When WSTe in P-6m2 (pressurized to 3 GPa) is calculated with PBE+D3(BJ), the volume is 19.5 Å³/atom.

When CoNi7Al8 in Pmmm is calculated with MACE-MPA-0 (machine-learned potential), the volume is 12.0 Å³/atom.

When In2Al4NSb5 in P3m1 is calculated with DFT-LDA, the volume is 26.8 Å³/atom.

We ran revPBE+D3(BJ) on ordered AlTe0.25Se0.375S0.375 in P3m1 and found that its volume is 23.9 Å³/atom.

When Cr5Mn5Ni2O16 in Cm is calculated with PBE+U, the volume is 11.2 Å³/atom.

When Ge3SiO8 in P2/m is calculated with SevenNet-l3i5 (machine-learned potential), the volume is 9.3 Å³/atom.

When Ga5N2P2As in I-4m2 is calculated with DFT (PBEsol), the volume is 16.7 Å³/atom.

We ran r2SCAN+D3(BJ) on ZnAl2GeO6 in P-6m2 (pressurized to 4.5 GPa) and found that its volume is 9.9 Å³/atom.

When KS2VO7 in P1 is calculated with PBE+U, the volume is 15.0 Å³/atom.

When ordered HgS0.8Se0.2 in Cm is calculated with r2SCAN meta-GGA, the volume is 26.8 Å³/atom.

We ran vdW-DF2 on ordered CuGa0.5Al0.5S2 in I-4 ((001) in-plane biaxial strain of +2.25%) and found that its volume is 21.2 Å³/atom.

We ran DFT-LDA on 2H beta-GaSe ((0001) in-plane biaxial strain of -2.25%) and found that its volume is 23.1 Å³/atom. Experimentally, unstrained GaSe (P63/mmc) has a volume of 24.13 Å³/atom (diffraction).

When MnBi in P63/mmc is calculated with DFT-LDA, the volume is 20.4 Å³/atom.

We ran DFT (PBEsol) on NiPt in Pm-3m and found that its volume is 12.8 Å³/atom.

When RuNi2Si6 in Immm is calculated with DFT (PBE), the volume is 14.0 Å³/atom.

When In4SbAs3 in P-43m is calculated with PET-MAD-S 1.6 (machine-learned potential), the volume is 30.0 Å³/atom.